Calculated properties

CoNi$_2$Se$_4$ [C2/m] | HSEsol | DOS within ~0.2 eV of E$_F$: 0.420 states/eV per atom
zircon-type lutetium orthovanadate [I4$_1$/amd], (100)-oriented surface, 3.5 Å film | GGA-PBEsol | electron affinity: 3.84 eV
BaW$_2$O$_6$ [C2/m], Cs$_{Ba}$, 1 in 4 | GGA-PBEsol | DOS within ~0.4 eV of E$_F$: 0.272 states/eV per atom
Zr$_2$PtSi$_2$ [Immm], (100)-oriented surface, 7.6 Å film | HSE12 (remark: doubtful: it includes the strain energy of another functional's geometry) | surface energy σ: 2.44 J/m²
CaZnSn [Pnma] | GGA-PBEsol | formation energy from the elements: -0.54 eV atom⁻¹
GeSiO$_4$ [Pc], V$_{O}^{0}$ (site 4 of 4), 24-atom cell, from the pure elements | GGA-PBEsol | energy of formation: 3.06 eV
Fe$_9$PtNi$_2$ [P4/mmm], Ag$_{Fe}$ (next to 8 Fe), 1 in 18 | GGA-PBEsol (remark: doubtful: the cells may differ in a second way, such as a distortion that only some of them made, so their differences needn't come from the stated change) | net spin magnetisation per cell: 45.13 Bohr magnetons
Zr$_2$SeS$_3$ [Pm] | rVV10 | V/N: 23.9 Å³ per atom
Ta$_2$TiSiC$_4$ [P3m1], Bi$_{Ta}$ (site 1 of 2), 1 in 8 | GGA-PBEsol | DOS within ~0.4 eV of E$_F$: 0.368 states/eV per atom
CdZn3Te4 [P-4m2], neutral Cd vacancy, 32-atom cell | r²SCAN | average outward movement of the atoms coordinating the defect site: -0.215 Å | largest atomic shift in the host crystal: 0.217 Å
barium trisulfide (BaS$_3$) [Aea2], (100)-oriented surface, 10.3 Å film | TASK | electron affinity: 2.36 eV
YZr$_2$Zn [P4mm], (110)-oriented surface, 7.0 Å film | GGA-PBEsol | surface energy σ: 1.35 J/m²
YGaGe [P3m1], Ga$_{Ge}^{0}$, 24-atom cell | optB88-vdW | DOS within ~0.4 eV of E$_F$: 0.211 states/eV per atom
CuZnP$_2$O$_7$ [C2/c] | r²SCAN | highest spin magnetic moment among all atomic sites: 0.727 Bohr magnetons
LiVSi$_2$O$_6$ clinopyroxene [C2/c], (001)-oriented surface, 9.9 Å film | r²SCAN | magnetization M: 0.20 Bohr magnetons per atom
Rb$_2$CaCl$_2$I$_2$ [I4/mmm], V$_{Cl}^{0}$, 35-atom cell, from the pure elements | DFT-LDA (remark: doubtful: it includes the strain energy of another functional's geometry) | energy of formation: 4.91 eV
Ti$_5$In$_2$Sn [I4/mmm], (100)-oriented surface, 4.1 Å film | HSE | workfunction: 4.25 eV
Cr$_3$Al$_4$ [I4/mmm] | PET-OMat-S (machine-learned potential) (remark: without LO-TO splitting) | highest optical phonon frequency at Γ: 396 cm^-1
C$_3$N [Cmmm], V$_{N}^{0}$, 32-atom cell | DFT-LDA | net spin magnetisation per cell: 2.986 Bohr magnetons
RbK3Na2As2 [P3m1, No. 156], neutral vacant sodium site (Va(Na)) (site 2 of 2), 32-atom cell | r²SCAN | net spin magnetisation per cell: 1 Bohr magnetons | highest spin magnetic moment among all atomic sites: 0.230 Bohr magnetons
Hf$_3$VO$_8$ [C2/m], H$_{i}^{0}$, 36-atom cell, from the pure elements | HSE (remark: doubtful: it includes the strain energy of another functional's geometry) | energy of formation: -0.61 eV
In$_7$AlP$_4$As$_4$ [Cmm2], In$_{As}^{0}$ (next to 1 Al and 3 In), 32-atom cell | HSE | calculated E$_{LUMO}$ − E$_{HOMO}$: 0.000 eV
LiNbO3-type magnesium metatitanate | LDA+U | calculated largest gap near E$_F$: 3.869 eV | calculated E$_{LUMO}$ − E$_{HOMO}$: 3.869 eV [measured: MgTiO3 (geikielite, R-3): band gap = 3.7 eV]
Ga$_3$Al$_2$As$_5$ [I$\bar{4}$m2], (100)-oriented surface, 4.0 Å film | TM (remark: doubtful: it includes the strain energy of another functional's geometry) | surface energy σ: 0.65 J/m²
NbNO [I41md] | PBE0 | calculated E$_{gap}$: 2.81 eV [measured: NbNO (P21/c): optical gap = 2.1 eV (at an unstated temperature, on a film)]
NbWSiC$_3$ [P3m1], Si$_{W}^{0}$, 24-atom cell | HSE | DOS within ~0.4 eV of E$_F$: 0.228 states/eV per atom
Cd$_2$OSe [Cmc2$_1$], (100)-oriented surface, 9.3 Å film | HSE | calculated E$_{gap}$: 1.56 eV
Y$_2$Rh$_3$Cu [R$\bar{3}$m], Au$_{Cu}$, 12.5% Au | r2SCAN+SOC | DOS within ~0.4 eV of E$_F$: 0.703 states/eV per atom
rhodium germanide (RhGe) [Pnma] | GGA-PBEsol | DOS within ~0.2 eV of E$_F$: 0.451 states/eV per atom
Hf$_3$Rh$_2$Al$_3$ [P$\bar{6}$2m], H$_{i}^{0}$, 24-atom cell, from the pure elements | GGA-PBEsol | energy of formation: -0.13 eV
V8Mo [I4/mmm], (100) surface, 8.9 Å film | DFT-LDA | DOS within ~0.2 eV of E$_F$: 1.258 states/eV per atom
Ca2LaCu4Si4 [Immm], neutral Cu-on-Si antisite (3-fold site), 33-atom cell | r2SCAN+SOC | DOS within ~0.4 eV of E$_F$: 0.412 states/eV per atom